## AgBSe2 (space group I-42d), Zn on B's site
a hydrogen-like model (on r²SCAN's band mass) results
remark: a hydrogen-like estimate
acceptor ionization energy: 0.06 eV
min(E_T − E_V, E_C − E_T) for the deepest defect level: 0.06 eV

## Zn2CaSb2 (space group P-3m1)
r2SCAN results
net magnetic moment μ: 0.00 Bohr magnetons per atom

## Al16Ti7TcO40 (space group Fmm2), (001) surface
r2SCAN results
surface energy γ: 1.32 J/m2

## GaNaTe2 (space group I4/mcm)
r²SCAN+rVV10 results
net magnetic moment μ: 0.00 Bohr magnetons per atom

## Al2Zr (space group Fd-3m)
r2SCAN results
ΔH_f: -0.61 eV/atom
measured: Al2Zr (P63/mmc): formation enthalpy = -169 kJ/mol (give or take 0.023, at 298 K, by solution calorimetry)

## AlCoMn2 (space group F-43m)
r2SCAN results
max. atomic moment: 3.37 μ_B
μ_0M: 0.46 T
magnitude of the spin polarization at the Fermi level: 71 %
energy advantage of parallel spin alignment over the best alternative arrangement: -109 meV per magnetic atom
measured: net moment = 0.482 μB/atom (on a polycrystal)

## V3CaO6 (space group P4_2/nmc)
r2SCAN results
atomic volume: 10.3 Å³ per atom

## CdGeO3 ilmenite (space group R-3)
r²SCAN+rVV10 results
atomic volume: 11.2 Å³ per atom
measured: CdGeO3 (C2/c): volume = 12.98 Å³/atom (diffraction)

## Na2Te2O7 (space group Imma), neutral oxygen vacancy
r²SCAN+rVV10 results
total magnetic moment change ΔM upon vacancy formation: 0.00 μ_B

## CdCN2 (space group R-3m)
the study of doping limits (r²SCAN, against HSE06's band edges) results
n-type doping limit below the conduction band minimum: 1.03 eV
p-type pinning energy relative to the VBM: 0.54 eV
lower of the two doping limits, each measured into the gap from its band edge: 0.54 eV

## SnIn2S (space group I-42d), gallium in an interstitial position
the study of a defect (r²SCAN+rVV10, against HSE06's band edges) results
E_f(defect) at E_F = (E_V + E_C)/2 for the most favorable chemical potentials: 1.01 eV
formation energy of the interstitial with the Fermi level at midgap, referenced to the pure element: 0.93 eV

## RuSr16Si7O32 (space group P1)
r²SCAN0 results
atomic volume: 14.0 Å³ per atom

## TiLi2N2 (space group P-3m1)
r2SCAN results
ρ: 3.41 g/cm³
formation energy with respect to competing phases: 22 meV atom⁻¹
cohesive energy per atom: 4.71 eV/atom

## GaRh3La2 (space group R-3m), (10-14) surface plane
r2SCAN results
surface energy γ: 1.29 J/m2

## PtAu2Sn4 (space group C2/m), (20-1) surface
RPBE results
vacuum work function: 4.12 eV

## Zr15HfO32 (space group I-42m), (112) surface plane
r2SCAN results
surface energy γ: 1.28 J/m2